First-principles data

We ran PBEsol+D3 on Cs3KI4 [Pm-3m] and found that its CBM effective mass is 0.35 m_e.
We ran SevenNet-0 (machine-learned potential) on InAuPdGe [P3m1] (remark: doubtful: it relaxed to a cell whose proportions differ from the given one's by over 8%) and found that its G_VRH is 9.85 GPa, its isotropic Young's modulus in the Voigt–Reuss–Hill (VRH) scheme is 28.53 GPa, its elastic stiffness constant C11 is 94.31 GPa, its elastic stiffness constant C12 is 85.17 GPa, its elastic stiffness constant C13 is 82.84 GPa and its elastic stiffness constant C33 is 140.7 GPa.
We ran PET-OMat-S (machine-learned potential) on rhombohedral MoB2 (+1.5% equibiaxial strain in (0001)) and found that its energy difference ΔE with respect to the unstrained lattice is 7.687 meV per atom and its mean in-plane normal stress in the tension-positive convention is 8.592 GPa.
We ran GLLB-SC on zinc-blende AlP [F-43m] and found that its CBM effective mass is 0.33 m_e.
We ran revPBE on half-Heusler HfNiSn (+3.6% equibiaxial strain in (001)) and found that its energy difference ΔE with respect to the unstrained lattice is 39.03 meV per atom and its mean in-plane normal stress in the tension-positive convention is 8.138 GPa.
When A15 Mo3Ge [Pm-3n] is calculated with LAK (remark: doubtful), the average DOS within approximately ±0.2 eV of the Fermi level is 0.484 states/eV per atom.
When BaAlGe [P-6m2] is calculated with PET-OMAD-S (machine-learned potential), the elastic stiffness constant C44 is 34.28 GPa, the Hill-averaged Poisson ratio is 0.196, the v_L (polycrystal) is 4.351 km/s, the v_t (polycrystal) is 2.676 km/s and the elastic Debye temperature θ_D is 291.2 K.
We ran RPBE on InAl2P2Sb [I-4m2] and found that its calculated electronic band gap is 0.90 eV.
When NaCl-type SrSe (uniaxial strain ε = -2.4% along [110]) is calculated with PBEsol on HSE06 bands + spin-orbit coupling, the electron mobility averaged over all directions at room temperature is 56.08 cm² V⁻¹ s⁻¹, the electron mobility parallel to the applied stress at room temperature is 56.81 cm² V⁻¹ s⁻¹ and the μ_n (⊥ stress, avg., 300 K) is 55.72 cm² V⁻¹ s⁻¹.
In experiments on ZnS (zinc blende, F-43m), the formation enthalpy is -49.2 kcal/mol (298 K). When ZnS [P6_3/mmc] is calculated with PET-OMAD-S (machine-learned potential), the formation energy is -0.54 eV/atom.
We ran PBEsol on RuNbN2 [P-6m2] (on the lattice of TaNbN2) and found that its calculated electronic band gap is 0.00 eV.
When TaNb2 [Fd-3m] is calculated with WC, the calculated electronic band gap is 0.00 eV.
When CaMg3O4 [Pm-3m] is calculated with PBEsol, the volume per atom is 10.7 Å³ per atom.
As measured, CdS (F-43m) has a volume of 24.81 Å³/atom (diffraction). When CdS [P6_3/mmc] is calculated with PBEsol, the volume per atom is 19.9 Å³ per atom.
We ran PET-OMat-S (machine-learned potential) on Y2ScAlN4 [R-3m] (remark: without LO-TO splitting) and found that its ω_max(Γ) is 624 cm⁻¹.
When unstrained YS (Fm-3m) is measured, the volume is 20.65 Å³/atom (diffraction). When rock-salt YS [Fm-3m] (+1% uniaxial strain along [110]) is calculated with PBE, the volume per atom is 21.2 Å³ per atom.